DFT results

Formula & Symmetry & System & expt. & Functional & Remark & Result \\
\hline
(311)-oriented cubic InPdMg2 surface & #216 & - & - & DFT-r2SCAN & perhaps lowered by a distortion & surface energy 0.8 J m⁻² \\
hexagonal ZnSrOTe & #186 & temperature: 300 & - & DFT-PBEsol & - & lattice thermal conductivity along the most conductive direction at room temperature from the Boltzmann transport equation with PBEsol 5.28 W/m·K; directionally averaged isotopically pure lattice thermal conductivity κ_lat at room temperature from the Boltzmann transport equation with the PBEsol functional 4.23 W/m·K; 4ph share of the total scattering rate of heat-carrying phonons in a PBEsol phonon BTE calculation at room temperature 11.9 %; phonon mean free path at 50% cumulative lattice thermal conductivity at room temperature (BTE, PBEsol) 20.8 nm; a-axis lattice thermal conductivity at room temperature (BTE, PBEsol) 5.28 W/m·K; BTE-calculated LTC parallel to the b axis at room temperature using the PBEsol functional 5.28 W/m·K \\
LaErO3 & Pnma & - & volume = 15.00 Å³/atom (diffraction) & DFT-r2SCAN & - & volume 15 Å³/atom \\
cubic Y3LaO6 & #206 & - & - & DFT-HSE06 & - & magnetization M 0.0 μ_B/atom \\
tetragonal InMg2CuSe4 & #121 & temperature: 300 & - & r²SCAN+rVV10 & - & r2SCAN-BTE phonon thermal conductivity at room temperature, maximised over all directions 6.98 W/m·K; average lattice thermal conductivity κ_L at room temperature without isotope scattering (Boltzmann transport equation, r2SCAN) 6.69 W/m·K; relative weight of four-phonon processes in the scattering of heat-conducting phonons at room temperature (r2SCAN Boltzmann transport) 21.3 %; κ-weighted median phonon MFP (r2SCAN, BTE, 300 K) 89.9 nm; κ_L along a at room temperature (BTE, r2SCAN) 6.98 W/m·K; lattice thermal conductivity along the b axis at room temperature (BTE, r2SCAN) 6.98 W/m·K \\
monoclinic OsZnSr2O6 & #14 & gap: HSE06, wavelength: 193, period: 100, width: 30, height: 150 & - & Meep, on r²SCAN & - & extinction ratio of the wire grid at 193 nm 27.4 dB; TM transmittance of the wire-grid polarizer at 193 nm 31 % \\
Sr3TiTaO7 & I4mm & - & - & DFT-r2SCAN & - & volume 14 Å³/atom \\
orthorhombic SnAuY2 & #38 & - & - & r²SCAN, for the best-conducting or the mean polarisation & above a zero of ε1 at 1.31 eV that is too damped to count & lowest plasmon energy for the electric field along the most conductive direction or averaged over directions 12.91 eV \\
monoclinic SnNiF4 & #15 & - & - & r²SCAN+U & - & theoretical density 5.39 g/cm^3; energy relative to competing phases 27 meV per atom \\
tetragonal Ni4La2LiGe3 & #115 & - & - & phonons alone in r²SCAN, at 300 K & - & electronic mean free path ℓ at room temperature calculated with r²SCAN 2.5 nm \\
orthorhombic PdZrSb & #62 & - & - & the bands' velocities (r²SCAN, with PBEsol's spin-orbit correction) & - & r2SCAN plasma energy including any spin-orbit correction 2.44 eV \\
SnInCuS4 thiospinel & #74 & - & - & DFT-r2SCAN & - & magnetization M 0.0 μ_B/atom \\
monoclinic WBaN3 & #14 & - & - & an optimally tuned hybrid with spin-orbit coupling & - & computed band-gap energy 2.2 eV \\
MnFe8 & I4/mmm & (332) surface & - & DFT-r2SCAN & - & workfunction 4.1 eV \\
orthorhombic NbTi2C3 & #71 & spin-orbit: if heavy & - & DFT-r2SCAN & - & lowest principal value of ρ_e-ph at room temperature from r2SCAN with any correction for spin-orbit interaction 16.65 micro-ohm cm; maximum-to-minimum directional resistivity ratio from r2SCAN with any spin-orbit coupling correction 1.25; Ziman resistivity ρ_e-ph at T = 77 K (r²SCAN plus SOC correction, if any) 1.10 micro-ohm cm; temperature coefficient of the phonon-limited resistivity at room temperature (r2SCAN, with any spin-orbit correction) 0.490 % per K; r2SCAN Drude scattering time τ of electrons at room temperature, including any SOC correction 9.4 fs; r2SCAN plasma energy including any spin-orbit correction 5.41 eV \\
ScP3O9 & Cc & (20-1) surface & - & DFT-r2SCAN & may be polar & surface energy 1.3 J m⁻² \\